First-principles data

compound, symmetry, system, functional, remark, result, expt.
Ta2YLaO8, "P2, No. 3", "neutral Y antisite on the Ta site (site 2 of 2), simulation box of 24 atoms", revTPSS, doubtful, net spin moment of the cell 0.152 μB; largest spin moment on one atom 0.108 μB, -
Zn2Pb6Se3Te5, "Amm2, No. 38", -, SevenNet-0 (machine-learned potential), -, highest zone-centre vibration of the computed cell 235.1 cm⁻¹, -
Pd3Fe, Pmmn, -, DFT-PBE, -, magnetic moment 1.03 μB/atom, "Pd3Fe (Cu3Au type, Pm-3m): saturation moment per atom 1.1 μB (polycrystal, atomically ordered, extrapolated to 0 K, magnetisation)"
ZrSiO4, "P2, No. 3", -, DFT-r2SCAN, -, formation energy -3.20 eV/atom, "ZrSiO4 (I41/amd): formation enthalpy -2024 kJ/mol (298 K, NIST-JANAF thermochemical tables)"
beta-InSe, "P63/mmc, No. 194", -, HSEsol, -, calculated smallest direct gap 1.048 eV, "band gap 1.34 eV (as the energy of the lowest free exciton, at 17 K, by optical absorption, on a single crystal)"
AlSc4N5, "I4/mmm, No. 139", -, DFT (LDA), doubtful: it includes the strain energy of another functional's geometry, formation energy -2.34 eV/atom, -
Ga2S3, R-3c, "(11-20) surface, 9.3 Å film", r²SCAN+D3(BJ), doubtful: it includes the strain energy of another functional's geometry, surface energy 0.64 J/m2, -
SnSi5, "P-3m1, No. 164", "substitutional In impurity at the Si site (site 4 of 5), 1 in every 30 substituted", PET-OMat-S (machine-learned potential), -, substitution energy 0.83 eV, -
BeLiAs, "P4/nmm, No. 129", -, DFT (LDA), -, lattice constant a 3.686 Å; lattice constant c 6.085 Å; density 3.651 g/cm³; mean distance to the nearest neighbour 2.398 Å; shortest distance between two atoms 2.298 Å, "a = 3.749, c = 6.219 Å (X-ray diffraction), density 3.41 g/cm³ (ZrSiS type, single crystal)"
Si4GeSn3, "P2, No. 3", "substitutional Bi impurity at the Si site (site 1 of 3), with 25% bismuth", LAK, -, density of states within about 0.4 eV of the Fermi level 0.199 states/eV per atom, -
GaIn2Sb3, "P3m1, No. 156", "neutral In vacancy defect (site 1 of 2), simulation box of 24 atoms", DFT-r2SCAN, -, mean outward shift of the defect site's first shell of neighbours -0.337 Å; largest shift of a host atom 0.397 Å, -
CuZnO2, P3m1, "F substituting for O (next to 3 Cu and 1 Zn), 1 in 18", DFT (LDA), "doubtful: the average over energy may be far from the value at the Fermi level itself, and can even change the other way", density of states within about 0.4 eV of the Fermi level 0.724 states/eV per atom, -
In2Ga2AlAs5, R3m, -, PBE+D3(BJ), -, calculated gap between filled and empty levels 0.087 eV, -
CoW2B2, "Immm, No. 71", "(100) surface, film 4.7 angstroms in thickness", PET-OMat-S (machine-learned potential), -, surface energy 3.99 J/m2, -
AlIn2As3, "P3m1, No. 156", "(11-20) surface, film 6.3 angstroms in thickness", HSE06@PBE, -, calculated smallest direct gap 1.288 eV, -
Ti4Si3Ge, "Fmmm, No. 69", "substitutional Al impurity at the Ge site, 1 in every 4 substituted", vdW-DF-cx, doubtful: it includes the strain energy of another functional's geometry, substitution energy 0.05 eV, -
NbTaHf2Te8, "C2/m, No. 12", -, r²SCAN+D3(BJ), -, volume 28.4 Å³/atom, -
Al3In2As5, "Cm, No. 8", -, DFT-r2SCAN, -, lattice constant a 7.157 Å; lattice constant b 4.132 Å; lattice constant c 17.09 Å, -
Mg4S2SeTe, "P3m1, No. 156", "(11-20) surface, film 10.5 angstroms in thickness", DFT-PBEsol, -, mean distance to the nearest neighbour 2.465 Å; distance between the film's outermost nuclei 9.569 Å; shortest distance between two atoms 2.352 Å, -
SnGe2SeTe2, Cm, "(010) surface, 8.5 Å film", PW91, -, calculated smallest direct gap 0.876 eV, -
CaSb2, P21/m, "(010) surface, 10.7 Å film", DFT-r2SCAN, -, work function 4.19 eV, -
AlInGa2Sb3As, Pm, -, PBE+D3(BJ), doubtful: it includes the strain energy of another functional's geometry, energy of mixing from AlInGa2Sb4 and AlInGa2As4 in the Pm structure 28.43 meV/atom, -
AlAs, -, "(110) surface, film 10.1 angstroms in thickness", DFT (LDA), -, ionization potential 5.52 eV, AlAs (F-43m): ionisation energy 6 eV
dhcp Al, "P63/mmc, No. 194", "neutral Al vacancy (site 2 of 2), 48-atom supercell, referenced to the pure elements", PET-MAD-S 1.6 (machine-learned potential), -, formation energy 0.73 eV, -
Al2GaAs3, "I-4m2, No. 119", "(100) surface, film 10.0 angstroms in thickness", DFT-PBE, doubtful: it includes the strain energy of another functional's geometry, surface energy 0.67 J/m2, -
Au3Cu3Ni2, "P2/m, No. 10", -, DFT-PBEsol, doubtful: it includes the strain energy of another functional's geometry, formation energy 0.02 eV/atom, -
AlGa3P4, "Pmm2, No. 25", "neutral Ga self-interstitial, simulation box of 32 atoms", DFT-PBE, doubtful, net spin moment of the cell 0.000 μB; largest spin moment on one atom 0.000 μB, -
Co7Fe9, "Pm-3m, No. 221", -, DFT-PBEsol, -, lattice constant a 5.626 Å, -
FeMoCsP2, "I-4m2, No. 119", "(100) surface, film 3.9 angstroms in thickness", DFT-PBE, doubtful, work function 3.79 eV, -
Cu5Ni2, "C2/m, No. 12", "(100) surface, film 12.3 angstroms in thickness", DFT-PBEsol, -, mean distance to the nearest neighbour 2.449 Å; distance between the film's outermost nuclei 11.58 Å; shortest distance between two atoms 2.387 Å, -
AgNi, "Pm-3m, No. 221", "(110) surface, film 8.5 angstroms in thickness", DFT-PBEsol, -, work function 4.79 eV, -
RuTe2, -, "(010) film, about 13 Å thick, with S for the outermost Te", DFT-HSE06, -, calculated band gap 0.66 eV, -